Calculated properties

Within optPBE-vdW, a neutral Mo vacancy (next to 6 Te) in WMoS2SeTe (P3m1) (36-atom cell, from the pure elements) (remark: doubtful: it includes the strain energy of another functional's geometry) is found to have a formation energy of 1.9 eV. intermetallic Ir2RhCo3 (P3m1) was studied in DFT (PBEsol), where its formation enthalpy equals 0.1 eV atom⁻¹. Within MACE-MPA-0 (machine-learned potential), intermetallic MgAu2Sn (Fm-3m) is found to have a formation enthalpy of -0.3 eV atom⁻¹. Ga substituting for Nb in Li3NbO4 (I-43m) (1 in 4) was studied in r2SCAN meta-GGA, where its total spin magnetic moment of the cell equals 2 Bohr magnetons and its maximum site-projected spin moment equals 0.572 Bohr magnetons. Within SevenNet-0 (machine-learned potential), intermetallic Ca2Pd3Sn2 (R3m) is found to have a C44 of 21.95 GPa and a Poisson's ratio (Hill) of 0.354. Within N12, the (10-10) surface plane of lanthanum gold gallium germanide (La3AuGa3Ge2) (P-62m) (film 18.9 angstroms in thickness) is found to have a workfunction of 2.2 eV. the intermetallic Rh3Ga(1 1 1) surface (Pm-3m) (film 6.6 angstroms in thickness) was studied in HSE06 hybrid DFT, where its workfunction equals 4.9 eV. Within HSE06+D3(BJ), an atomically thin sheet of DySBr (Pmmn) (1L nanosheet) (remark: doubtful: this k-mesh is coarse for a metal) is found to have a VBM depth below vacuum of 7.4 eV. The neutral Hf vacancy (V_Hf) in magnesium hafnium platinum antimonide (MgHfPt2Sb2) (Fdd2) (24-atom supercell, elemental reference states) was studied in rev-vdW-DF2 (remark: doubtful: it includes the strain energy of another functional's geometry), where its formation energy equals 3.0 eV. The (11-20) surface plane of radium cadmium antimonide (RaCd2Sb2) (P-3m1) (film 12.0 angstroms in thickness) was studied in HSE06 hybrid DFT, where its surface energy equals 0.4 J m-2. Within PBEsol+DMFT, substitutional Au on the Pt site (Au_Pt) in intermetallic Ti6PtSn (Pm-3) (site fraction 1/4) is found to have a maximum PM-phase persistent d-shell moment of 0.189 Bohr magnetons and a maximum short-time (τ = 0) d-shell moment of 1.668 Bohr magnetons. Substitutional P on the As site (P_As) (site 2 of 3) in lanthanum ruthenium nickel arsenide (La2RuNi3As4) (C222) (site fraction 1/12) was studied in SevenNet-0 (machine-learned potential), where its substitutional energy equals -0.4 eV. Within r2SCAN meta-GGA, neutral O in an interstitial position (O_i) in iron nickel boride (Fe3Ni20B6) (Fm-3m) (29-site supercell) is found to have an electronic density of states near the Fermi level (within about 0.4 eV) of 0.748 states/eV per atom, a spin polarization near E_F of -25.95 %, a total spin magnetic moment of the cell of 14.15 Bohr magnetons and a maximum site-projected spin moment of 3.256 Bohr magnetons. Within HSE06 hybrid DFT, the neutral N vacancy (V_N) (site 4 of 6) in ordered Zr0.5Ti0.5N (P4mm) (48-site supercell) is found to have an electronic density of states near the Fermi level (within about 0.4 eV) of 0.340 states/eV per atom. ZnAlAsS (R3m) was studied in PET-OMAD-S+D3(BJ) (machine-learned potential) (remark: without LO-TO splitting), where its maximum zone-center phonon frequency (no LO-TO splitting) equals 421 cm^-1. Substitutional Hf on the Mg site (Hf_Mg) in antifluorite Mg2Ge (site fraction 1/16) was studied in SevenNet-l3i5 (machine-learned potential), where its substitutional energy equals 0.8 eV. Ca2RhZn3 (P63/mmc) was studied in BEEF-vdW (remark: doubtful: it includes the strain energy of another functional's geometry), where its formation enthalpy equals -0.4 eV atom⁻¹. Within WC, a neutral Ca-on-Bi antisite defect (Ca_Bi) in barium calcium bismuth bromide (BaCaBiBr) (R-3m) (32-atom supercell, elemental reference states) (remark: doubtful: it includes the strain energy of another functional's geometry) is found to have a formation energy of 5.7 eV. intermetallic Y3PdZn2 (P4/mmm) was studied in DFT (PBEsol), where its electronic density of states near the Fermi level (within about 0.2 eV) equals 0.690 states/eV per atom, its VRH shear modulus G equals 37.48 GPa, its isotropic Young's modulus in the Voigt–Reuss–Hill (VRH) scheme equals 96.63 GPa, its C11 equals 120.0 GPa, its C12 equals 57.64 GPa and its C13 equals 56.11 GPa. Measurements on Al2SiO5 (P-1) find a volume of 9.19 Å³/atom (diffraction). Within MACE-MPA-0 (machine-learned potential), Al2SiO5 (Cmcm) is found to have a cell volume per atom of 9 A^3/atom. the intermetallic Ag4Cu(0 0 1) surface (C2/c) (film 9.2 angstroms in thickness) was studied in r2SCAN meta-GGA, where its average nearest-neighbor distance equals 2.718 angstrom, its film thickness t from the outermost nuclear positions equals 7.035 angstrom and its minimum interatomic distance equals 2.586 angstrom. The (11-20) surface of CaYPd4Al2 (P-6m2) (4.3 Å film) was studied in mBEEF, where its workfunction equals 3.8 eV. Within PET-OMat-S (machine-learned potential), a neutral Ti-on-Mg antisite defect (Ti_Mg) in intermetallic MgTi5 (P-6m2) (24-site supercell, μ_Ti at the Ti-rich limit) is found to have a formation energy of 0.3 eV. In3SbS6 (P21/m) was studied in DFT (PBEsol), where its formation enthalpy equals -0.5 eV atom⁻¹.